wurtzite ZnSe (+3% uniaxial strain along [11-20]) was studied in PET-MAD-S 1.6 (machine-learned potential), where its volume equals 23 Å³/atom. When unstrained ZnSe (P63mc) is measured, the volume is 22.39 Å³/atom (diffraction).
Within r2SCAN+rVV10, C₅H₅N₃O [P-1] is found to have a formation energy of -0.2 eV/atom.
Within r2SCAN, MnPd₂ [C2/m] is found to have a formation energy of -0.4 eV/atom.
ScPtCuGa [F-43m] was studied in HSE06, where its volume equals 16 Å³/atom.
Within r2SCAN, Mg3Pd4Ga2 [P-3m1] (+2.4% biaxial strain in the (0001) plane) is found to have a volume of 16 Å³/atom.
Fe7Pt [I4/mmm] was studied in PBEsol, where its density of states within about 0.2 eV of the Fermi level equals 0.750 states/eV per atom, its spin polarisation near the Fermi level equals -8.75 %, its shear modulus (Hill average) equals 88.78 GPa, its Young's modulus (Hill average) equals 231.3 GPa, its elastic constant C11 equals 324.8 GPa and its elastic constant C12 equals 92.87 GPa.
chalcopyrite AgInSe2 [I-42d] (+1.6% uniaxial strain along [001]) was studied in HSE06, where its calculated band gap equals 1.0 eV. Experiment gives unstrained AgInSe2 (chalcopyrite, I-42d) a band gap of 1.24 eV (300 K).
Sr₂Cu₃O₅ [Cmmm] (+1% biaxial strain in the (010) plane) was studied in r2SCAN, where its density of states within about 0.2 eV of the Fermi level equals 0.314 states/eV per atom, its energy relative to the unstrained cell equals 1.334 meV/atom and its mean in-plane stress, positive in tension equals 1.646 GPa.
CaMnWO6 [P312] was studied in HSE06, where its largest spin moment on one atom equals 2.946 μB.
Ag₂InSbSe₄ [I-4m2] (+1% biaxial strain in the (001) plane) was studied in r2SCAN, where its strain normal to the (001) plane equals -0.867 %.
Within HSE06, SrSnO₃ [Imma] (+3.6% uniaxial strain along [010], other dimensions held) is found to have an electron effective mass of 0.30 m_e.
CaPt₂GeSi [P4/nmm] was studied in PBEsol (remark: without LO-TO splitting), where its highest zone-center phonon equals 388 cm-1.
Within r2SCAN, Ag2SnGeSi2P6 [P1] (P1 order with 71% unlike pairs) is found to have a calculated band gap of 0.0 eV.
Within WC, ordered Zr₀.₅Ti₃.₅AuAg [I4mm] is found to have a density of states within about 0.4 eV of the Fermi level of 0.797 states/eV per atom.
Within MACE-MPA-0+D3(BJ) (machine-learned potential), O1-NiO2 [P-3m1] (+3.38% shear strain between [11-20] and [1-100]) is found to have an energy relative to the unstrained cell of 2.327 meV/atom and a shear stress of 2.111 GPa.
EuFCl [P4/nmm] (+2% uniaxial strain along [001]) was studied in PBEsol+D3(BJ), where its largest spin moment on one atom equals 6.994 μB.